DFT results

r2SCAN run on rutile tin dioxide finished: high-frequency dielectric constant = 4.12, lowest zone-center optical phonon frequency = 120 cm⁻¹, ω_max(Γ) with LO–TO splitting = 764 cm⁻¹; vs measured: electronic permittivity = 4.1 (approximate value)
AMSET (on r2SCAN's bands) run on CaCd(CN2)2 in #166, wavelength: 248, thickness: 2000, diameter: 50, bias: 3, gap: HSE06, bands: semilocal finished: electron mobility (μe) in the PD = 20.0 cm²/Vs, photodiode hole mobility μh = 8.3 cm²/Vs
r2SCAN+rVV10 with independent particles and HSE06's gap, at long wavelengths run on LiGaSi2SeS in #164 finished: IPA birefringence Δn(0) in the static limit = 0.032, n(0) (IPA) = 2.72
r2SCAN run on HZO (HfZrO4) in #119 finished: density = 6.51 g/cm³, decomposition energy ΔEd (compound minus competing phases) = 41 meV/atom, atomization energy per atom = 7.63 eV/atom
G0W0@r2SCAN run on BeSiAs2 in P-4m2, start: r²SCAN finished: smallest direct energy gap from single-shot GW with r²SCAN orbitals and eigenvalues = 1.87 eV, r2SCAN-based G0W0 direct–fundamental gap difference = 0.24 eV
r2SCAN run on MgAl2GeN4 in #121 finished: magnetization M = 0.00 μ_B/atom
r2SCAN+U run on Ni3O4 in #12 finished: magnetization M = 0.00 μ_B/atom
a learned potential, on a structure that the potential relaxed and DFT didn't run on Ba4C4Bi in #122 finished: V_MLIP (MLIP-relaxed geometry, not DFT-relaxed) = 26.65 Å³ per atom, E_f (MLIP energy and geometry, not DFT-relaxed) = -0.359 eV/atom, MLP-predicted formation energy with respect to competing phases for a structure relaxed by the MLP only, without DFT = 61 meV/atom
HSE06 run on La2(SO4)(SeO3)2 in C2/c, temperature: 300 finished: lattice thermal conductivity along the most conductive direction at 300 K from the Boltzmann transport equation with HSE06 = 0.94 W/m·K, Tr(κL)/3 of the isotope-pure crystal at 300 K from the phonon Boltzmann equation with HSE06 = 0.80 W/m·K, relative contribution of four-phonon processes to the scattering of heat-carrying modes at 300 K, from the Boltzmann transport equation with HSE06 = 31.2 %, phonon MFP at 50% of cumulative κL at 300 K from the HSE06 Boltzmann transport equation = 4.5 nm, lattice thermal conductivity along the a axis at 300 K from the Boltzmann transport equation with HSE06 = 0.73 W/m·K, BTE-calculated LTC along the b axis at 300 K using HSE06 = 0.94 W/m·K
r2SCAN run on LaZn10Al in #141 finished: ΔEf = -0.26 eV/atom
phonons at Γ and the response to a field (r2SCAN) run on Rb2GaAlSn4 in #9, temperature: 600, bands: hse06, carriers: holes, doping: 19 finished: AMSET input static dielectric constant ε0 = 22.6, effective polar optical phonon energy = 5 meV
r2SCAN run on primitive tetragonal YRh4B4 finished: atomic volume = 11.6 Å³ per atom; vs measured: volume = 11.59 Å³/atom (diffraction)
r2SCAN run on Ag6Cd3Sb4Se9S3 in P1 finished: density = 5.53 g/cm³, decomposition energy ΔEd (compound minus competing phases) = 19 meV/atom, atomization energy per atom = 2.83 eV/atom
r2SCAN run on tin tungstate (SnWO4) in #15 finished: ΔEf = -1.95 eV/atom; vs measured: SnWO4 (phase not stated): formation enthalpy = -1163 kJ/mol (298 K)
HSE06 run on silicon disulfide (SiS2) in #199 finished: computed band gap Eg = 4.17 eV
Boltzmann equation in the hybrid HSE06 run on KMn2FeO6 in #12, temperature: 300 finished: mean frequency-normalised phonon linewidth at 300 K from HSE06 Boltzmann transport = 1.42 %, HSE06 BTE fraction of phonon thermal conductivity arising from intermode tunneling at 300 K = 2.51 %